Computed values

| Formula | Space group | Case | Method | Remark | Result | experiment |
|---|---|---|---|---|---|---|
| monoclinic Ac2YTl3Te6 | C2/m | ε_biax = +2% in the (010) plane | r²SCAN | - | strain energy Es 5.266 meV/atom; average in-plane stress (tensile positive) 1.054 GPa | - |
| alpha-quartz germanium dioxide | - | - | GGA-PBEsol | without LO-TO splitting | ω_max(Γ) 903 cm-1 | highest zone-centre phonon 960 cm⁻¹ (Raman) |